First-principles data

DFT-PBE run on Ge3 N8 Si3 (Pm, #6) finished: atomic volume = 12 Å3/atom
DFT-PBE run on C2 Sn1 W1 (P3m1, #156) finished: D(E) averaged from about 0.4 eV below to about 0.4 eV above EF = 0.418 states/eV per atom
SevenNet-0 (machine-learned potential) run on Ca2 Fe1 O6 Sb1 (P4/mmm, #123) finished: frequency of the lowest Γ-point optical mode (negative values denote imaginary frequencies) = -65.42 1/cm
DFT-PBE run on Cr1 Cu1 O2 (R-3m, #166), at the lattice parameters of PdCrO2 finished: largest on-site spin moment = 2.832 μ_B [measured: Cr1 Cu1 O2 (R-3m): ordered moment = 2.8 μB (for Cr, give or take 0.2, the largest moment of an elliptical helix, at 5 K, by neutron diffraction, on a single crystal)]
PBE+D3(BJ) run on NaInBr4 (P3m1), -0.5% uniaxial strain along [11-20] finished: atomic volume = 28 Å3/atom [measured: unstrained NaInBr4 (P212121): volume = 32.80 Å³/atom (diffraction)]
MACE-MPA-0+D3(BJ) (machine-learned potential) run on Mg1 O6 Zn5 (R3, #146), biaxially strained by +1.5% in the (10-10) plane finished: atomic volume = 12 Å3/atom
DFT-HSE06 run on Cd1 Hg1 Te2 (P-4m2, #115), external pressure of 1 GPa finished: computed Eg^dir = 0.658 eV
MS2 run on Cu3 Ga1 O3 (R32, #155) finished: D(E) averaged from about 0.2 eV below to about 0.2 eV above EF = 0.743 states/eV per atom
DFT-PBEsol run on Cu1 Ti1 (R-3m, #166) finished: atomic volume = 14 Å3/atom [measured: Cu1 Ti1 (P4/mmm): volume = 14.08 Å³/atom (diffraction)]
AM05 run on body-centered tetragonal Sn (I4/mmm, #139), -3.6% [100] uniaxial strain, lateral dimensions fixed finished: D(E) averaged from about 0.2 eV below to about 0.2 eV above EF = 0.521 states/eV per atom, Fermi-surface average of vF = 15.67 10⁵ m/s, stress along the uniaxial loading direction (positive for tension) = -2.691 GPa
DFT-PBE run on Co3CuBi8 (R-3) finished: ΔHf = 0.2 eV per atom
MACE-MPA-0 (machine-learned potential) run on As1 Ga2 N1 (P3m1, #156) finished: atomic volume = 17 Å3/atom
AM05 run on Be12Pt (I4/mmm) finished: computed E_gap = 0.0 eV
DFT-r2SCAN run on CsCl-type RuSi (Pm-3m), +2.4% shear strain between [001] and [110] (remark: doubtful) finished: D(E) averaged from about 0.2 eV below to about 0.2 eV above EF = 0.102 states/eV per atom
DFT-r2SCAN run on Au9HgSn2 (C2), +1% biaxial strain in the (001) plane (remark: doubtful) finished: strain energy per atom = 0.876 meV/atom
PET-OMat-S (machine-learned potential) run on PdCoB2 (P21/m) finished: shear modulus (VRH average) = 76.04 GPa, Hill-averaged Young's modulus = 205.5 GPa, Poisson's ratio (Voigt–Reuss–Hill average) = 0.351, longitudinal sound speed in the polycrystalline material = 6.278 km s⁻¹, vt (polycrystal) = 3.007 km s⁻¹, θD^el = 479.9 K
DFT-PBE run on B1 Ni1 Zr1 (Pmmn, #59) finished: atomic volume = 12 Å3/atom
r²SCAN0 run on Lu1 Mg8 Rb2 Sb8 Y1 (C2/m, #12), biaxially strained by +2% in the (001) plane finished: computed E_gap = 1.8 eV
DFT-PBE run on Na1 S3 Ta1 (R3c, #161) (remark: doubtful) finished: static dielectric constant κ = 45
DFT-PBEsol run on In1 Pb1 (Pm-3m, #221) (remark: without LO-TO splitting) finished: highest optical phonon frequency at Γ = 79 1/cm
DFT-PBEsol run on Eu1 Nb2 O6 (P4/mmm, #123), +2% strain applied along the [001] axis (remark: doubtful) finished: D(E) averaged from about 0.2 eV below to about 0.2 eV above EF = 0.546 states/eV per atom, spin polarization around the Fermi energy = 81.06 %
DFT (LDA) run on altaite (PbTe), biaxially strained by -1.5% in the (110) plane finished: computed E_gap = 0.5 eV [measured: unstrained PbTe (rock salt, Fm-3m): band gap = 0.19 eV (4 K, earlier experiment)]
DFT-r2SCAN run on Mn1 Na1 O9 P3 (P-6c2, #188) finished: magnetic moment per atom = 0.0 μ_B/atom
BLYP run on In3AlN3Sb (Pmm2) finished: D(E) averaged from about 0.2 eV below to about 0.2 eV above EF = 0.147 states/eV per atom
DFT-r2SCAN run on Al1 As1 Ga1 In2 Sb3 (Cm, #8) finished: frequency of the lowest Γ-point optical mode (negative values denote imaginary frequencies) = 41.27 1/cm
optB88-vdW run on tetragonal PbTiO3 (P4mm) (remark: doubtful) finished: electron effective mass m* = 0.78 m_0
DFT-PBE run on Ge1 O8 Si3 (P3, #143), biaxially strained by +2% in the (10-10) plane (remark: doubtful) finished: strain energy per atom = 6.373 meV/atom
MACE-MPA-0 (machine-learned potential) run on Ga6 La1 Pd1 (P4/mmm, #123) finished: atomic volume = 20 Å3/atom
rev-vdW-DF2 run on Al10 Nb1 W1 (P312, #149), -1% strain applied along the [0001] axis finished: computed E_gap = 0.0 eV
TPSS run on FeCoPtNi (Pmmm) (remark: doubtful: it includes the strain energy of another functional's geometry) finished: ΔHf = -0.1 eV per atom
r²SCAN+D3(BJ) run on InAlP2 (Ima2) finished: atomic volume = 23 Å3/atom
DFT-PBEsol run on Ga5 In1 N6 (Cm, #8), biaxially strained by -1% in the (001) plane finished: atomic volume = 12 Å3/atom